Simulation summary

Within r2SCAN, SiPb in P6₃mc (at 2 GPa) is found to have a density of states within about 0.2 eV of the Fermi energy of 0.033 states/eV per atom.
Hg₅SeTe₄ in Imm2 was studied in LDA, where its V/N equals 32.4 Å³/atom.
Within PBE, HfSiO4 in Cmmm (-0.75% uniaxial strain along [001]) (remark: without LO-TO splitting) is found to have an ω_max(Γ) of 834 cm-1. As measured, unstrained HfSiO4 (I41/amd) has a highest zone-centre phonon of 1022 cm⁻¹ (powder, Raman spectroscopy).
HfPtSi in F4̄3m was studied in PBEsol (remark: without LO-TO splitting), where its ω_max(Γ) equals 264 cm-1.
B1 SrSe (-1.2% uniaxial strain along [001]) was studied in GW (G0W0 from PBE), where its theoretical Eg^dir equals 4.069 eV. Experiment gives unstrained SrSe (NaCl type, Fm-3m) a smallest direct gap of 4.47 eV (single crystal, 2 K, direct gap at X point).
Within PET-OMAD-S+D3(BJ) (machine-learned potential), zinc-blende ZnO is found to have a B0 of 149 GPa. Measurements on ZnO (zincite, P63mc) find a bulk modulus of 139.4 GPa (polycrystal, 298 K, adiabatic, 99% dense, ultrasonic interferometry).
Within PBE, MgZnSi₂N₄ in Pc (-1% biaxial strain in the (001) plane) is found to have a V/N of 10.6 Å³/atom.
Within PBE, tetrataenite (NiFe) (at 10 GPa) is found to have a lattice parameter a of 2.474 Å, a lattice constant c of 3.539 Å, a density of 8.781 g/cm³, a nearest-neighbor distance averaged over all atoms of 2.474 Å, a shortest Fe–neighbor distance in the first coordination shell of 2.474 Å and a largest Fe–ligand distance in the first coordination shell of 2.488 Å. In the lab, NiFe (tetrataenite, P4/mmm) at ambient pressure shows a = 2.533, c = 3.582 Å (X-ray diffraction) and a density of 8.275 g/cm³ (calculated from cell).
A sheet of MoReSe4 (+1.5% uniaxial strain along a shortest lattice vector) was studied in PBE, where its density of states within about 0.2 eV of the Fermi energy equals 0.534 states/eV per atom, its strain energy equals 1.643 meV/atom and its in-plane uniaxial stress (+ tensile, − compressive) equals 1.128 N/m.
Within RPBE+D3, InGaSeTe in Cm (remark: doubtful: the gap is so narrow that the bands may be inverted) is found to have a CBM effective mass of 0.07 m0.
Within PBE, SnSi₅C₆ in Cm (-3% biaxial strain in the (001) plane, other dimensions held) is found to have a hole conductivity effective mass (directional harmonic mean) of 0.506 m0, a strain energy of 36.02 meV/atom and an average in-plane stress (tensile positive) of -18.09 GPa.
hexagonal LaCl3 in P63/m (+2.4% biaxial strain in the (0001) plane) was studied in PBE, where its min. optical phonon freq. at Γ (imag. as negative) equals 76.26 cm-1, its average high-frequency dielectric constant equals 3.654, its isotropically averaged refractive index n(λ → ∞) equals 1.911 and its Δn (ne − no) equals 0.107. As measured, unstrained LaCl3 (P63/m) has a refractive index of 1.9 (at 335 nm, at emission peak wavelength). As measured, unstrained LaCl3 (hexagonal, P63/m) has an electronic permittivity of 3.71 (single crystal, in the basal plane, IR reststrahlen reflection fit).